[r2SCAN] α-Li3BN2: formation energy = -0.96 eV per atom [experimental value: formation enthalpy = -534.5 kJ/mol (high-temperature oxide melt drop solution calorimetry)]
[r2SCAN+rVV10] Sn3La6O2 (space group I4/mmm, #139): formation energy = -1.73 eV per atom
[r2SCAN] CuNi2O4 (space group C2/m): formation energy = -0.93 eV per atom
[r2SCAN] AgYBa2O4 (space group P4/mmm, #123): formation energy = -2.62 eV per atom
[r2SCAN] Pd2Dy2Si3 (space group Cmcm, #63): formation energy = -0.96 eV per atom
[r2SCAN] Bi10Te3 (space group R-3m): formation energy = -0.10 eV per atom
[r2SCAN] BaAg2Zn3 (space group P6/mmm): formation energy = -0.17 eV per atom
[r2SCAN+rVV10] NO3Br (space group P212121, #19): formation energy = -0.12 eV per atom
[r2SCAN] GaW56Ti8 (space group R3m, #160), no spin: formation energy = 0.06 eV per atom
[r2SCAN+rVV10] BiSn2Ga (space group I-42d, #122): formation energy = 0.05 eV per atom
[r2SCAN] CsSbTeO6 (space group Imma): formation energy = -1.53 eV per atom
[HSE06] GaZn2O2N (space group P63mc, #186): formation energy = -1.21 eV per atom
[HSEsol] ordered AgMg1.875Hg0.125GaTe4 (space group I-4, #82): formation energy = -0.66 eV per atom
[r2SCAN] Bi2SiO5 (space group Cmc21): formation energy = -1.99 eV per atom
[r2SCAN] AgAsS2 (space group R-3, #148): formation energy = -0.18 eV per atom
[r2SCAN+rVV10] SnHgAg2SeS3 (space group Cm, #8): formation energy = -0.28 eV per atom
[r2SCAN+rVV10] PbTl6I8 (space group R-3, #148): formation energy = -0.70 eV per atom
[r2SCAN+rVV10] LiGeSbSe3 (space group P21, #4): formation energy = -0.53 eV per atom
[LDA] MgNi2Sb (space group Fm-3m): formation energy = -0.27 eV per atom
[r2SCAN+U] CsCuS2O8 (space group C2/m, #12): formation energy = -1.49 eV per atom
[r2SCAN+rVV10] Mo7IrSe16 (space group P1, #1): formation energy = -0.61 eV per atom
[r2SCAN] Al2Cu4Ca (space group I4/mmm, #139): formation energy = -0.25 eV per atom
[r2SCAN] Mo2WTi3B4 (space group Pm, #6): formation energy = -0.70 eV per atom
[r2SCAN] OsRe2Ti3Si3 (space group Amm2, #38): formation energy = -0.81 eV per atom